## tetragonal Pb4SSe3 (P4/mmm)
PET-OMat-S (machine-learned potential) results
V/N: 29 Å3/atom

## HfMoS3Te (P3m1), at 2 GPa
rVV10 results
V/N: 21 Å3/atom

## CdInPSe (R3m)
rev-vdW-DF2 results
V/N: 28 Å3/atom

## trigonal YScAlN3 (P3m1), -2% uniaxial strain along [0001]
LAK results
V/N: 11 Å3/atom

## rhombohedral SnCd3SSe3 (R3m), at 1 GPa
rev-vdW-DF2 results
V/N: 24 Å3/atom

## Sc2FeRuIn2 (Amm2), +2.4% uniaxial strain along [100]
SOGGA results
V/N: 17 Å3/atom

## monoclinic In2SnI4 (C2/m), at 1.5 GPa
PET-OMAD-S (machine-learned potential) results
V/N: 34 Å3/atom

## monoclinic RbTlS5 (Cm)
r2SCAN results
V/N: 29 Å3/atom

## rhombohedral ZnAlAsS (R3m)
PET-MAD-S 1.6 (machine-learned potential) results
V/N: 21 Å3/atom

## trigonal K3HF2 (P-3m1)
LDA results
V/N: 18 Å3/atom

## h-MgO (P63/mmc), at 8 GPa
PBEsol results
V/N: 10 Å3/atom
measured: MgO (Fm-3m) at ambient pressure: volume = 9.28 Å³/atom (77 K, diffraction)

## CdIn4Bi4S (R3m)
PBEsol results
V/N: 35 Å3/atom

## hexagonal Ti2PtPdIn2 (P-6m2)
PBEsol results
V/N: 17 Å3/atom

## rhombohedral K2BaMo2O8 (R-3m), -2% uniaxial strain along [1-100]
PBEsol results
V/N: 17 Å3/atom

## monoclinic Rb4K4SeS3 (Pm)
MACE-MPA-0 (machine-learned potential) results
V/N: 34 Å3/atom

## rhombohedral KNbO3 (R3m)
PET-OMat-S (machine-learned potential) results
V/N: 14 Å3/atom
measured: KNbO3 (P4mm): volume = 12.98 Å³/atom (diffraction)